DFT results

Ag2CuIBr2 (Cmc21) by HSE -> theoretical VBM–CBM gap 2.23 eV
CsTlHgCl6 (P312) by HSE -> theoretical VBM–CBM gap 3.37 eV
K3Mn2SnBr9 (P-3m1) by HSE -> theoretical VBM–CBM gap 3.02 eV
BiGeF7 (P2_1) by HSE -> theoretical VBM–CBM gap 6.23 eV
C4H4O6Pb (P2_12_12_1) by HSE -> theoretical VBM–CBM gap 5.31 eV
SrIn2UCl8 (Pmmm) by r2SCAN+rVV10 -> theoretical VBM–CBM gap 0.40 eV
henmilite Ca2Cu[B(OH)4]2(OH)4 (P-1) by HSE -> theoretical VBM–CBM gap 4.13 eV
CsRbGa2As2O7 (Imm2) by HSE -> theoretical VBM–CBM gap 4.81 eV
GdCd4O(BO3)3 (Cm) by HSE -> theoretical VBM–CBM gap 3.71 eV
Hg2CdS3 (Cmc21) by HSE -> theoretical VBM–CBM gap 1.03 eV
BiZn2VO6 (P-1) by GW (G₀W₀@r2SCAN) -> theoretical VBM–CBM gap 4.66 eV [measured: band gap = 2.4 eV (powder, diffuse reflectance)]
CuIn2GeO6 (P1) by HSE -> theoretical VBM–CBM gap 3.10 eV
MgPtAu2 (P4/mmm) by HSE -> theoretical VBM–CBM gap 0.00 eV
BaBOF3 (P2_1/c) by HSE -> theoretical VBM–CBM gap 9.14 eV
La2Cu2Ga (Immm) by r²SCAN -> theoretical VBM–CBM gap 0.00 eV
Sr2CaAl2Sb4 (C2/m) by HSE -> theoretical VBM–CBM gap 0.18 eV
Mg10Zn3Ga3 (P-62m) by r²SCAN -> theoretical VBM–CBM gap 0.00 eV
RbNaRu2O8 (P2/c) by HSE -> theoretical VBM–CBM gap 1.52 eV
C16H14Ag2CuN6 (C2/c) by r2SCAN+rVV10 -> theoretical VBM–CBM gap 1.21 eV
Ag2InGaTe4 (I-4) by HSE -> theoretical VBM–CBM gap 1.13 eV [measured: AgGa0.5In0.5Te2 (alloy, I-42d): band gap = 1.16 eV (film, 295 K, optical absorption edge)]
MgIn2VF6 (Fm-3m) by HSE -> theoretical VBM–CBM gap 2.61 eV
Rb2YGaSi4O12 (C2/c) by HSE -> theoretical VBM–CBM gap 6.00 eV
Sr5PbBr12 (C2/m) by r2SCAN+rVV10 -> theoretical VBM–CBM gap 4.25 eV
Bi10O12(SeO4)3 (C2) by HSE -> theoretical VBM–CBM gap 3.91 eV